[r²SCAN] AgCuHgSiS4 [I-4]: volume = 20.7 Å³ per atom
[r2SCAN-L] Cu2STe [P-4m2], +2.4% biaxial strain in the (100) plane: volume = 21.2 Å³ per atom
[r2SCAN+SOC] In2S (diindium sulfide) [Cmcm, no. 63]: volume = 24.6 Å³ per atom
[SevenNet-l3i5 (machine-learned potential)] Hf2MnRh [P4/mmm], +0.8% uniaxial strain along [110]: volume = 17.0 Å³ per atom
[r²SCAN] CdMgLi2As2 [P-4m2, no. 115]: volume = 20.0 Å³ per atom
[HISS] Sn2TiZr2Hf3 [Fmmm, no. 69]: volume = 21.3 Å³ per atom
[HSE] PdGe (palladium monogermanide) [P2_13, no. 198], at 15 gigapascals: volume = 14.3 Å³ per atom; vs experiment: PdGe (Pnma) at ambient pressure: volume = 15.75 Å³/atom (diffraction)
[PET-OMat-S (machine-learned potential)] Ni6GeAs [P4/mmm]: volume = 11.4 Å³ per atom